DFT results

BaY2ZnO5 (Pnma)
functional: r2SCAN0
remark: of the electrons alone, at long wavelengths
optical refractive index: 1.95
birefringence: 0.0162

ScMn$_2$ Laves phase
functional: r2SCANh
volume per atom: 18.5 Å³/atom

Re$_2$C (P6$_3$/mmc)
functional: vdW-DF3-opt2
volume per atom: 11.6 Å³/atom

pyrite-type ruthenium disulfide (Pa$\bar{3}$)
functional: HSE06+D3
formation energy: -0.92 eV atom⁻¹
experiment: formation enthalpy = -206 kJ/mol

1T-zirconium disulfide
functional: r2SCAN-L
calculated direct gap E$_g$^dir: 1.84 eV

alpha-quartz-type gallium arsenate (P3$_1$21)
functional: RPBE
rigidity modulus μ of the isotropic aggregate: 23.7 GPa
effective isotropic Young modulus Y: 57.9 GPa
Poisson coefficient ν in the isotropic approximation: 0.219
stiffness matrix element C11: 55.0 GPa
stiffness matrix element C12: 17.5 GPa
stiffness matrix element C13: 22.6 GPa
experiment: C11 = 59.32 GPa (single crystal, Brillouin spectroscopy), C12 = 21.1 GPa (single crystal, Brillouin spectroscopy)

cubic cobalt(II,III) oxide
functional: HSE06+D3
remark: D3 may have made this false
stiffness matrix element C33: 332 GPa
stiffness matrix element C44: 122 GPa
stiffness matrix element C66: 122 GPa

potassium chromate (Pnma)
functional: r2SCANh
calculated direct gap E$_g$^dir: 4.28 eV